Calculated properties

formula; symmetry; system; measured; method; remark; result
TiTaSi2; R-3m, #166; neutral Ta on the Ti site, 28 atoms/cell; -; LAK; -; near-Fermi-level density of states (DOS, window half-width ≈ 0.4 eV) 0.515 states/eV per atom
FeNi3B4; Amm2, #38; -; -; SevenNet-l3i5 (machine-learned potential); doubtful: it relaxed to a cell whose proportions differ from the given one's by over 8%; bulk elastic modulus 258 GPa
ZnP2; P41212; -; volume = 19.99 Å³/atom (diffraction); DFT-PBEsol; -; cell volume per atom 19.3 Å3/atom
Sn3Ge2Si; P3m1; (11-20) surface, 8.6 Å film, hydrogen-capped; -; DFT-PBEsol; -; "z_max − z_min of the non-H nuclei in the slab 6.866 angstrom; closest contact distance among atoms other than hydrogen 2.412 angstrom"
PbCaRu2O6; I-42m, #121; -; -; MACE-MPA-0 (machine-learned potential); -; formation energy -1.48 eV/atom
2H-MoSe2; P63/mmc; Sb substituting for Mo, 1 in 8; -; rev-vdW-DF2; -; substitution energy E_sub 4.60 eV
PbCdSSe; R3m, #160; neutral missing Se atom, 28-atom simulation cell, with respect to the elemental phases; -; SevenNet-0 (machine-learned potential); -; energy of formation 1.23 eV
Cd3SSeTe(010) surface; Imm2, #44; 11.1-Å-thick slab; -; HSE06@PBE; -; calculated band gap E_g 1.71 eV
LiCoPO4; I-4; (100) surface, 4.8 Å film; -; DFT-PBEsol; -; net magnetization 0.43 μB per atom
SiGe; Imm2, #44; Al-on-Si substitution (site 1 of 3), substituted fraction x = 1/15; -; DFT-PBEsol; -; "lattice parameter a 3.948 angstrom; lattice parameter b 3.950 angstrom; lattice parameter c 16.63 angstrom; average bond length at the dopant site (4 nearest neighbors) 2.454 angstrom; atomic volume change ΔΩ/Ω_0 0.833 %"
MgZnO2; P3m1, #156; Al-on-Zn substitution (site 2 of 2), substituted fraction x = 1/8; Mg0.5Zn0.5O (alloy): band gap = 4.5 eV (film, metastable solid solution); PBE+D3(BJ); -; "calculated largest gap near E_F 1.702 eV; calculated energy gap between occupied and unoccupied states 0.000 eV"
α-SnSe; Pnma; sheet, 1 layer; SnSe (orthorhombic (GeS-type, Pnma)): ionisation energy = 4.92 eV ((100) face, XPS secondary cut-off); r2SCAN+rVV10; -; valence band maximum below the vacuum level 4.46 eV
Hf3Zr3N4O6; Cm, #8; C-on-N substitution (site 4 of 4), substituted fraction x = 1/8; -; HSE06@PBE; -; "calculated largest gap near E_F 2.500 eV; calculated energy gap between occupied and unoccupied states 0.882 eV; total spin moment m_s of the cell 1 μB; max. atomic spin moment m_s 0.172 μB"
γ-copper(I) bromide(110) surface; F-43m, #216; 11.8-Å-thick slab; -; revPBE+U; doubtful: it includes the strain energy of another functional's geometry; surface formation energy -0.01 J m⁻²
AuAg3; C2/m; (001) surface, 9.8 Å film; -; DFT-PBE; -; near-Fermi-level density of states (DOS, window half-width ≈ 0.2 eV) 0.269 states/eV per atom
D022-TiGa3; I4/mmm; -; a = 3.789, c = 8.734 Å (D022); DFT-PBEsol; -; "lattice parameter a 3.757 angstrom; lattice parameter c 8.700 angstrom; mass density 6.952 g/cc; mean nearest-neighbor separation 2.657 angstrom; minimum nearest-neighbour distance 2.657 angstrom"
AlB2-type vanadium diboride; -; -; -; DFT-PBE; -; near-Fermi-level density of states (DOS, window half-width ≈ 0.4 eV) 0.396 states/eV per atom
ScGe2SbTe5; P3m1; Sn substituting for Sb, 1 in 4; -; rev-vdW-DF2; -; "lattice parameter a 4.197 angstrom; lattice parameter c 17.20 angstrom; average bond length at the dopant site (6 nearest neighbors) 3.148 angstrom; atomic volume change ΔΩ/Ω_0 0.027 %"
Co2AlFe; P4/mmm, #123; -; Co2AlFe (L2_1, Fm-3m): saturation moment per atom = 1.32 μB (4 K); DFT-PBE; -; net magnetization 1.22 μB per atom
HfZrN2; Pmma, #51; -; -; DFT-PBE; -; near-Fermi-level density of states (DOS, window half-width ≈ 0.4 eV) 0.246 states/eV per atom
CoCu; P-6m2; -; -; EAM (force field); -; bulk elastic modulus 141 GPa
Mo5As4(110) surface; I4/m, #87; 6.8-Å-thick slab; -; PET-OMAD-S (machine-learned potential); -; surface formation energy 1.15 J m⁻²
PdAl2(311) surface; Fm-3m, #225; 5.3-Å-thick slab; -; PET-MAD-S 1.6 (machine-learned potential); -; surface formation energy 1.67 J m⁻²
Au (gold); -; (111) surface, 16.8-Å-thick slab; Au (fcc, Fm-3m): mean surface energy = 1.4 J/m²; DFT-PBE; -; surface formation energy 0.70 J m⁻²